DFT (r2SCAN) gives tetragonal Zn3BeTe4 in I-42m, no. 121 a G_Hill of 29.29 GPa, a VRH-averaged elastic modulus E of 74.05 GPa, an elastic constant C11 of 78.80 GPa, an elastic constant C12 of 39.22 GPa and an elastic constant C13 of 39.24 GPa.
hybrid DFT (HSE06) gives monoclinic In2Ni2Sr in C2/m, no. 12 a V/N of 21.4 A^3/atom.
r2SCAN+D3(BJ) predicts that Xe in P63/mmc (at 1.5 GPa) has a conduction-band effective mass of 0.34 m0.
TM gives Ni7Mg in Fm-3m a V/N of 10.9 A^3/atom.
r2SCAN+D3(BJ) gives triclinic C18H12N2O2 in P-1, no. 2 a V/N of 9.4 A^3/atom. Experiment gives it a volume of 9.83 Å³/atom (diffraction).
DFT (PBEsol) predicts that K2AuCuSe2 in C2/m (on the lattice of Rb2AuCuSe2) has a mean NN distance of 2.689 Å and an average of the 9 shortest interatomic distances from the K site of 3.590 Å.
r2SCAN+rVV10 predicts that C14H24N2NiO15P4 in C2/c (+1% biaxial strain in the (001) plane) has a distance from nitrogen to the furthest atom in its first coordination sphere of 1.348 Å.
DFT (PBEsol) gives Al4Pb in P-3m1 a density of electronic states g(E) within roughly 0.2 eV on either side of the Fermi level of 0.447 states/eV per atom.
DFT (r2SCAN) predicts that rhombohedral Cu6Ta7 in R-3m, no. 166 has a V/N of 14.9 A^3/atom.
DFT (PBEsol) gives CaMn2N3 in Cmcm a V/N of 12.5 A^3/atom.
r2SCANh gives tetragonal Ga2ScYN4 in I-4m2, no. 119 a photon energy at which the absorption coefficient reaches 10 μm⁻¹ of 3.703 eV, a reflectance at 589 nm of 23.38 %, a refractive index at a wavelength of 589 nm of 2.872, an extinction coefficient k at 589 nm of 0.000, a refractive index at a wavelength of 193 nm of 3.045 and an extinction coefficient k at 193 nm of 1.749.
PBE0 predicts that triclinic GaInLi2SSe3 in P1, no. 1 has a calculated band-gap energy of 3.67 eV.
hybrid DFT (HSE06) gives Y2MnPt3Si4 in P-4m2 (remark: without LO-TO splitting) a highest-frequency Γ mode without LO–TO splitting of 400 cm^-1.
rev-vdW-DF2 predicts that hexagonal In2Pu in P6/mmm, no. 191 (remark: not the ground state) has a net magnetization of 1.89 Bohr magnetons per atom.
PET-OMat-S+D3(BJ) (machine-learned potential) gives Al2TeS4 in C2/m (remark: without LO-TO splitting) a highest-frequency Γ mode without LO–TO splitting of 526 cm^-1.
DFT (r2SCAN) predicts that SrCaF4 in P4/mmm (-1% biaxial strain in the (001) plane) has a conduction-band effective mass of 0.58 m0.